Calculated properties

When Hf2N2Se [P-3m1] is calculated with AM05, the volume is 14.7 Å³/atom. We ran r2SCAN on Cu$_3$Ti$_3$SiGe$_2$ [P$\bar{6}$2m, no. 189] (constrained to the Sc$_3$Cu$_3$SiGe$_2$ lattice) and found that its density of states within about 0.2 eV of the Fermi level is 0.888 states/eV per atom. When BaS3 [C2/m] is calculated with HSE06, the energy of formation is -0.93 eV/atom. We ran r2SCAN on NiPdSi$_2$ [Pmc2$_1$, no. 26] and found that its electron-phonon coupling constant λ is 0.304 and its electrons' mean free path at 300 K is 10.58 nm. Measurements on unstrained Co (P63/mmc) find an ordered moment of 1.71 μB (powder, for Co). When hcp cobalt (ε = +2% along [1$\bar{1}$00], all other strain components zero) is calculated with HSE06 (remark: doubtful: it relaxed to a cell whose proportions differ from the given one's by over 8%), the density of states within about 0.2 eV of the Fermi level is 0.582 states/eV per atom, the spin polarisation near the Fermi level is -63.20 %, the largest spin moment on one atom is 2.240 μB, the energy relative to the unstrained cell is -9.687 meV/atom and the uniaxial stress, positive in tension is 3.837 GPa. When Ga$_4$BP$_4$Sb [R3m, no. 160] is calculated with PET-OMAD-S (machine-learned potential), the bulk modulus is 79 GPa. When AuAsO$_2$ [P2$_1$/m, no. 11] ((001) plane strained biaxially by +0.8%) is calculated with SevenNet-l3i5 (machine-learned potential) (remark: doubtful: it relaxed to a cell whose proportions differ from the given one's by over 8%), the volume is 16.6 Å³/atom. When Ga$_3$Co$_4$Mn [R$\bar{3}$m, no. 166] ((0001) plane strained biaxially by -2.4%) is calculated with r2SCAN (remark: without LO-TO splitting), the top optical phonon is 305 cm-1. We ran PET-OMAD-S (machine-learned potential) on Al$_3$Ir$_3$ZrHf$_2$Mg$_3$ [Imm2, no. 44] and found that its volume is 16.3 Å³/atom. When Ti3Fe6In2Ga [Immm] is calculated with LDA (remark: doubtful: it includes the strain energy of another functional's geometry), the energy of mixing from TiFe2In and TiFe2Ga in the Fm-3m structure is 7.695 meV/atom. We ran PBEsol on PbSnSr$_3$Li$_4$N$_6$ [Cm, no. 8] and found that its calculated band gap is 0.97 eV. When SiGe [R-3m] (+1.5% biaxial strain in the (0001) plane) is calculated with GLLB-SC, the calculated smallest direct gap is 0.593 eV.